DFT results

Calculations on tetragonal ZnMgO2 [P4/nmm] (uniaxially strained by +1.5% along [100]) with PET-OMAD-S (machine-learned potential) yield an average κL at 300 K of 8.741 W/mK, a lattice thermal conductivity perpendicular to the c axis at 300 K of 8.949 W/mK, a c-axis lattice thermal conductivity at 300 K of 8.325 W/mK and a lattice thermal conductivity (κxx + κyy + κzz)/3 at 300 K with one isotope per element of 8.866 W/mK. With PBEsol+DMFT, we obtain for tetragonal Ga2Ag2Ir2TiHf [P-4m2] a maximum long-time d-shell magnetic moment in the paramagnetic phase of 0.144 μB, a largest equal-time local magnetic moment of any d shell of 1.560 μB and a mass enhancement factor of 1.058. With GGA-PBEsol, we obtain for monoclinic La6Sb2AsTe3 [C2/m] a calculated VBM–CBM gap of 0.00 eV. Calculations on InGa2P2As [I-4m2] with GGA-PBEsol yield a directionally averaged hole effective mass (harmonic mean) of 0.127 m0, an arithmetic mean of the Voigt and Reuss shear moduli of 41.45 GPa, a Young's modulus (Voigt–Reuss–Hill average) of 104.6 GPa, an elastic constant C11 of 135.8 GPa and an elastic constant C12 of 28.24 GPa. Calculations on hexagonal AlAuNb [P63/mmc] with HSE12 (remark: without LO-TO splitting) yield an ω_max(Γ) of 335 cm^-1. Calculations on rhombohedral MgBa4Se5 [R-3m] with SevenNet-l3i5 (machine-learned potential) yield an E_form of -1.83 eV/atom. Calculations on Rh6Cu3SnSi2 [Immm] with GGA-PBEsol yield a DOS near EF (about ±0.4 eV) of 0.486 states/eV per atom, an arithmetic mean of the Voigt and Reuss shear moduli of 80.47 GPa, a Young's modulus (Voigt–Reuss–Hill average) of 216.5 GPa, a highest Gamma-point phonon wavenumber of the calculated cell of 291.9 cm^-1, a ΔH_mix relative to Rh2CuSi (Fm-3m) and Rh2CuSn (Fm-3m) of 8.639 meV atom⁻¹ and a Hill-averaged Poisson ratio of 0.345. With GGA-PBEsol, we obtain for monoclinic LiNaH4O2BrI [Pm] (pressure: 4 GPa) a static dielectric constant κ of 6.6. With M06-2X, we obtain for trigonal HgCd5Se4Te2 [P3m1] (uniaxially strained by +3% along [11-20]) a calculated VBM–CBM gap of 2.89 eV. Calculations on La3FeNiAu2 [Cm] with GGA-PBEsol (remark: not the ground state) yield a calculated density of 9.435 g/cc, an average nearest-neighbor distance of 2.705 Å, a length of lattice vector a of 11.08 Å, a unit-cell edge length b of 3.963 Å, a lattice parameter c of 8.047 Å and a conventional-cell β of 112.9 degrees. Calculations on trigonal ZnCa2F6 [P-3m1] with PET-MAD-S 1.6 (machine-learned potential) (remark: without LO-TO splitting) yield an ω_max(Γ) of 520 cm^-1. Calculations on orthorhombic Au2KRbSeS [Amm2] with r²SCAN+SOC yield a volume per atom of 30.3 Å3/atom. With mBEEF, we obtain for trigonal CMo2 [P-3m1] (biaxial ε∥ = -0.75%, (10-10) plane) a volume per atom of 12.2 Å3/atom. With GGA-PBEsol, we obtain for MnP-type platinum silicide (biaxial ε∥ = +1.5%, (100) plane) a volume per atom of 15.1 Å3/atom. Measurements on unstrained PtSi (Pnma) find a volume of 14.79 Å³/atom (diffraction). With DD-PBE0+SOC, we obtain for monoclinic lithium hexafluoroarsenate (LiAsF6) [C2/m] a calculated VBM–CBM gap of 12.59 eV. With SG4, we obtain for hexagonal NbHf3C2N2 [P-6m2] a volume per atom of 11.5 Å3/atom. Calculations on Fe7CoN2 [I4/mmm] with r²SCAN (remark: doubtful: two programs disagree under PBEsol) yield a magnetization M of 2.06 Bohr magnetons per atom. Calculations on L21 AlCo2Mn (biaxial ε∥ = +1.6%, (001) plane) with HSE (remark: doubtful) yield a volume per atom of 13.7 Å3/atom. Calculations on cubic AlSr3O [Pm-3m] (cell parameters taken from Sr3InO) with LDA yield a minimum optical phonon frequency ω_min at the Γ point (imaginary modes negative) of 83.12 cm^-1. Calculations on orthorhombic copper metasilicate (CuSiO3) [Pmma] with HSE06+D3(BJ) (remark: not the ground state) yield a volume per atom of 11.2 Å3/atom. In experiments on CuSiO3 (R-3), the volume is 15.50 Å³/atom (diffraction). With RS-DDH, we obtain for trigonal AlSiP [P3m1] a calculated VBM–CBM gap of 1.57 eV. With r²SCAN, we obtain for Ruddlesden-Popper barium orthostannate (+4.5% shear deformation between [001] and [100]) (remark: without LO-TO splitting) an ω_max(Γ) of 605 cm^-1. With r²SCAN, we obtain for trigonal FeSc5Te6 [P-31m] a volume per atom of 25.2 Å3/atom. With GGA-PBEsol, we obtain for orthorhombic ZnCuPd2 [Cmmm] a length of lattice vector a of 4.228 Å, a unit-cell edge length b of 4.235 Å, a lattice parameter c of 5.933 Å, a calculated density of 10.68 g/cc, an average nearest-neighbor distance of 2.582 Å and a mean bond length at the Cu site for 12-fold coordination of 2.715 Å.